According to r2SCAN+U, LiFeSi2O6 pyroxene (space group P21/c, no. 14) has a mean on-site interatomic force constant (IFC) for Li of 46 N/m, a mean on-site interatomic force constant (IFC) for Fe of 274 N/m, a mean on-site interatomic force constant (IFC) for Si of 735 N/m and a mean on-site interatomic force constant (IFC) for O of 333 N/m.
According to r2SCAN+SOC, 3R-MoTe2 (space group R3m, no. 160) (remark: The undoped crystal's own electrons and holes change the coefficient by 10 μV/K or more up to 10¹⁹ per cm³ at 900 K, and the second set's often at heavier doping and lower temperature too. Those values hang on the gap, and on giving electrons and holes the same relaxation time. r2SCAN usually makes a gap too narrow. HSE06 gives these bands a gap of 1.18 eV) has an intrinsic S at 600 K of -244 μV K⁻¹ and an intrinsic S at 900 K of -141 μV K⁻¹.
According to r2SCAN+rVV10, BiSbO3 (space group Pnnm, no. 58) has an isochoric specific heat capacity (298 K) of 0.270 kJ/(kg K).
At the r2SCAN+U level, Y2VO5 (yttrium vanadium oxide) (space group C2/c, no. 15) shows an on-site magnetic moment m_V of 0.71 μB.
According to r2SCAN+U and HSE06, Ba2CoSi2O7 (space group C2/c, no. 15) has a ν of the strongest IR band of 895 cm-1, a maximum IR mode intensity of 1492 km/mol, a sum of infrared (IR) band intensities of 7332 km/mol and a frequency of the highest polar LO mode of 1048 cm-1.
At the HSE06+SOC level, holes in tetragonal InTe (space group I4/mcm) shows a S at carrier concentration 1e+18 cm⁻³ and T = 900 K of -62 μV K⁻¹, a S at carrier concentration 1e+19 cm⁻³ and T = 900 K of -12 μV K⁻¹ and a S at carrier concentration 1e+20 cm⁻³ and T = 900 K of 114 μV K⁻¹.
According to r2SCAN+U, MnGaF5 (manganese gallium fluoride) (space group C2/c, no. 15) (remark: without LO-TO splitting) has a maximum zone-center phonon frequency (no LO-TO splitting) of 633 cm-1.
According to PBEsol, Fe5SiB2 (space group I4/mcm, no. 140) has a ρ (I ∥ a) at 300 K of 62 micro-ohm cm and an electrical resistivity along the c axis at 300 K of 91 micro-ohm cm. When it is measured, the resistivity is 120 μΩ cm (polycrystal, 295 K).
According to r2SCAN+rVV10, BaSr2S3 (barium strontium sulfide) (space group Immm, no. 71) has a one-dimensional r.m.s. amplitude of vibration of barium atoms at 0 K of 0.038 angstrom, a one-dimensional r.m.s. amplitude of vibration of strontium atoms at 0 K of 0.043 angstrom and a one-dimensional r.m.s. amplitude of vibration of sulfur atoms at 0 K of 0.055 angstrom.
According to r2SCAN, CdAl4O7 (cadmium aluminum oxide) (space group C2/c, no. 15) (at a temperature of 300 K) has a κph ∥ a of 7.6 W/m-K, a lattice contribution to the b-axis thermal conductivity of 7.4 W/m-K and a lattice thermal conductivity along the c axis of 9.8 W/m-K.
At the r2SCAN+rVV10 level, CuIn5Se8 (copper indium selenide) (space group F-43m, no. 216) (at a temperature of 300 K) shows a median free path of the heat carriers of 81 nm, a median heat-carrier speed of 2.2 km/s and a median τph (heat carriers) of 36 ps.
According to r2SCAN, sodalite-type Li4Be3(PO4)3Br has a maximum longitudinal piezoelectric modulus e of 0.13 C m⁻², a maximum longitudinal piezoelectric strain coefficient of 1.2 pC/N, a maximum shear piezoelectric coefficient d of 2.0 pC/N, an absolute value of the hydrostatic piezoelectric modulus dh of 0.0 pC/N, a maximum longitudinal g coefficient of 25.6 mV m/N and a square of the maximum thickness-mode electromechanical coupling factor of 0.2 %.